Crystal  Symmetry  System  observed  Method  Calculated VBM–CBM gap [eV]
cubic TiMgF6  Fm-3m, no. 225  lattice fixed to that of MgZrF6  -  mBEEF  4.95
monoclinic Ga2Ag2Te3S  C2, no. 5  -  -  GW (G0W0@r2SCAN)  1.42
B2AlP2As  I-4m2  -  -  MS2  1.07
monoclinic AgAuK2S2  C2/m, no. 12  -  -  EV93  1.94
tetragonal Mg4Na2Cs2SbAs3  I4mm, no. 107  -1.2% equibiaxial strain in (001)  -  DFT-PBEsol  0.87
tetragonal Ga2S2Te  I4_1md, no. 109  +0.75% equibiaxial strain in (110)  -  r2SCAN50  5.45
Al2GeS  I-42d  -  -  DD-PBE0  1.73
orthorhombic BiAuOSe  Cmme, no. 67  -  -  SCAN  0.00
CsAlSe3  Cc  +0.8% biaxial strain in the (001) plane  -  DFT-PBEsol  1.71
cubic Ra2NaO6Br  Fm-3m, no. 225  -  -  DFT-HSE06  2.86
hexagonal NaKRbP  P6_3mc, no. 186  -  -  LDA (VWN)  0.20
Ba2AsTaO6  Fm-3m  -  -  DFT-HSE06  3.36
Ba2ZrSnO6  Fm-3m  -  BaZr0.5Sn0.5O3 (alloy, Pm-3m): band gap 4.2 eV (UV-vis diffuse reflectance at room temperature)  DFT (LDA)  4.37
HfTaWMo  Pmmm  -  -  DFT-HSE06  0.00
monoclinic Ga2In2PSb3  Cm, no. 8  P = 6 GPa  -  DFT-PBEsol  0.44
tetragonal Al4N2PAs  P-42m, no. 111  -  -  DFT-HSE06  0.00
CdZn5S4Se2  P3m1  -  -  PBEsol+D3(BJ)+U  1.82
tetragonal GeSiS4  I-4, no. 82  -  -  DFT-HSE06  3.71
Sc4AuIn3  P4/mmm  -  -  DFT (LDA)  0.00
orthorhombic Ag3Pd5  Cmmm, no. 65  +1.6% axial strain in the [010] direction  -  DFT-r2SCAN  0.00
orthorhombic GaIn5P5Sb  Pmm2, no. 25  -  -  TPSS  0.17
rhombohedral ZnHgSSe  R3m, no. 160  -  -  GW (G0W0@r2SCAN)  0.52
tetragonal TiZr2HfO8  P-42m, no. 111  (100) biaxial strain, ε∥ = +1%, ε⊥ = 0  -  RS-DDH  5.37
cubic TaInO4  F-43m, no. 216  -  -  B3LYP  5.94